DFT results

Compound; Symmetry; System; Functional; Remark; Computed min. direct gap [eV]; measured
Mg48Si34O85(OH)62; No. 6; -; r2SCAN+D3; -; 5.17; -
Ba3Bi2TeO9; P-3c1; on the r2SCAN structure; QSGW; -; 4.64; -
B20 RuGe; P213; -; HSE; -; 0.71; band gap 0.15 eV (B20 cubic, ceramic, electrical resistivity)
magnesiochromite (magnesium chromite); -; -; r2SCAN0; -; 6.33; MgCr2O4 (Fd-3m): band gap 2.98 eV (nanostructure)
rutile iron(II) fluoride; -; -; optB86b-vdW; -; 0.36; -
Li2BeF4; R-3; -; revPBE; -; 7.75; -
Pb7O4(BO3)Br3; No. 15; -; rev-vdW-DF2; -; 1.84; -
Ba4Ga4SnSe12; No. 114; lattice parameters and atomic positions from r2SCAN+rVV10; G0W0 from HSE06; -; 3.08; band gap 2.16 eV (tetragonal)
Pb5S2I6; C2/m; on the r2SCAN+rVV10 structure; an optimally tuned hybrid with spin-orbit coupling; -; 2.47; band gap 1.73 eV (diffuse reflectance)
KCu4AsS4; P21; on the r2SCAN structure; PBEsol-1/2; -; 2.25; -
indium(I) iodide (InI); No. 63; lattice parameters and atomic positions from r2SCAN+rVV10; G0W0 from r2SCAN; -; 2.07; -
Li2SO4·H2O; No. 4; with r2SCAN cell and atomic positions; G0W0 from HSE06; -; 10.24; -
YVO4; I41/amd; on the r2SCAN structure; HISS; -; 5.21; band gap 3.5 eV (host of activated phosphor)
Pr2Te4O11; No. 15; with r2SCAN cell and atomic positions; HISS; 4f levels left out; 5.42; -
chalcopyrite silver aluminum selenide; No. 122; with r2SCAN cell and atomic positions; CAM-B3LYP; -; 4.94; band gap 2.55 eV
KZn4(BO3)3; No. 13; -; PBE0; -; 5.49; -
Tl2SnS3; C2/m; -; r2SCAN, corrected for spin-orbit coupling; -; 1.18; band gap 1.44 eV (monoclinic)
Na3WO4Cl; P4/nmm; on the r2SCAN structure; B3LYP; -; 6.61; -
Cs2Hg6S7; P42nm; -; HSE06, corrected for spin-orbit coupling; -; 1.40; band gap 1.61 eV
CdI2-type vanadium(II) chloride; -; -; SCAN; -; 2.82; -
orthorhombic heptachromium tricarbide; -; -; r2SCAN0; -; 1.19; -
β-Ag8SnSe6; -; with r2SCAN cell and atomic positions; r2SCAN0; it relaxed far from the starting structure; 1.71; optical gap 0.83 eV (β', 295 K, absorption edge)
half-Heusler DyNiSb; -; -; B3LYP; 4f levels left out; 1.83; -
Cs2ZnGe3Se8; No. 19; -; vdW-DF2; -; 0.89; band gap 2.31 eV (orthorhombic)
scheelite-type barium tungstate; -; -; r2SCAN+D3; -; 5.29; -
potassium tantalate (KTaO3); No. 221; -; B3LYP; -; 4.50; smallest direct gap 4.35 eV (single crystal, spectroscopic ellipsometry)
cubic rubidium hexaiodotellurate; -; -; HSE06, corrected for spin-orbit coupling; -; 1.98; -
beta-iron disilicide; -; -; HSE; -; 1.75; smallest direct gap 0.85 eV (β, 298 K, optical measurements)
Ba2BiInS5; No. 36; -; vdW-DF2; -; 1.44; -
Cs3Bi2I6Cl3; No. 164; lattice parameters and atomic positions from r2SCAN+rVV10; an optimally tuned hybrid with spin-orbit coupling; -; 2.83; band gap 2.07 eV
NaAl11O17; P63/mmc; -; optB86b-vdW; -; 4.57; band gap 6.0 eV (β-alumina)
brannerite-type magnesium metavanadate; -; -; r2SCAN0; -; 5.44; -